First-principles data

Compound; Symmetry; Case; Method; Remark; Energy of formation [eV per atom]; lab value
HgCdSTe; P-4m2; -; DFT (r2SCAN); -; -0.42; -
AlB2-type tantalum diboride; P6/mmm, hexagonal; -; DFT-PBE; -; -0.68; formation enthalpy = -50 kcal/mol (298 K)
In2GaAlS6; R3; -; DFT (r2SCAN); -; -0.85; -
CsZnBr3; P63/mmc; -; DFT-PBEsol; -; -1.38; -
PtCoB2; Pmn21, orthorhombic; -; DFT-PBE; -; -0.17; -
wurtzite SiGe; P63mc; -; DFT-PBE; -; 0.05; -
aluminum phosphate; Pnma, orthorhombic; -; rSCAN; doubtful: it includes the strain energy of another functional's geometry; -2.88; AlPO4 (α, berlinite): formation enthalpy = -1733.8 kJ/mol (298.15 K)
TiPtSi; F-43m; -; DFT (r2SCAN); -; -1.04; -
tetragonal tungsten disilicide; I4/mmm, tetragonal; -; MS2; -; -0.21; formation enthalpy = -93.5 kJ/mol (298 K)
ZnSnN2; Pm; -; DFT-PBE; -; 0.16; -
InSc5N6; R32, rhombohedral; -; PET-OMat-S (machine-learned potential); -; -1.53; -
WHf3O8; P2/m, monoclinic; -; DFT (r2SCAN); -; -3.31; -
Ni2CsSe2; I4/mmm, tetragonal; -; SevenNet-l3i5 (machine-learned potential); doubtful: it relaxed to a cell whose proportions differ from the given one's by over 8%; -0.52; -
RhPtAl2; P4/mmm, tetragonal; -; SevenNet-0 (machine-learned potential); doubtful: it relaxed to a cell whose proportions differ from the given one's by over 8%; -1.07; -
zinc silicon nitride; P-6m2, hexagonal; -; PBE+D3(BJ); -; 0.34; -
W2TeO9; Cmmm, orthorhombic; -; DFT (r2SCAN); doubtful: it includes the strain energy of another functional's geometry; -1.80; -
Rb3BiSbCl9; P3m1, trigonal; -; DFT-PBEsol; doubtful: it includes the strain energy of another functional's geometry; -1.46; -
Al4PSb3; Pmm2, orthorhombic; -; PET-MAD-S 1.6 (machine-learned potential); -; -0.33; -
In3Ga3S2Se4; -; two-dimensional crystal; DFT-PBE; doubtful: it includes the strain energy of another functional's geometry; -0.55; -
Cd4HgS5; I-4; -; DFT-PBEsol; -; -0.55; -
WPtSe2Te2; P3m1; -; DFT (r2SCAN); doubtful: it includes the strain energy of another functional's geometry; -0.19; -
LuFe2B2; I4/mmm, tetragonal; -; r2SCAN+rVV10; doubtful: it includes the strain energy of another functional's geometry; -0.43; -
SbNiS3; C2/m, monoclinic; -; rVV10; -; -0.22; -
IrPdNi2Si4; Pm, monoclinic; -; DFT (r2SCAN); doubtful: it includes the strain energy of another functional's geometry; -0.54; -
Y4Te3; R-3m, rhombohedral; -; DFT (r2SCAN); doubtful: it includes the strain energy of another functional's geometry; -1.30; -
SrNbO2Se; P4/mmm, tetragonal; -; rSCAN; doubtful: it includes the strain energy of another functional's geometry; -2.33; -
Li2ZrSO6; R3, rhombohedral; -; DFT (r2SCAN); doubtful: two programs disagree under PBEsol; -2.15; -
PbSnO2Te; I4mm, tetragonal; -; r2SCAN+rVV10; -; -1.02; -
neodymium hexaboride; Pm-3m, cubic; -; PET-OMat-S (machine-learned potential); not the ground state; -0.47; formation enthalpy = -327 kJ/mol (at 298 K)
SnWSeTe3; P3m1, trigonal; -; rev-vdW-DF2; -; -0.02; -
cubic double perovskite Sr2MnMoO6; Fm-3m; -; LAK; doubtful: it includes the strain energy of another functional's geometry; -2.74; -
WMo3O12; Pm, monoclinic; -; r2SCAN+rVV10; -; -2.12; -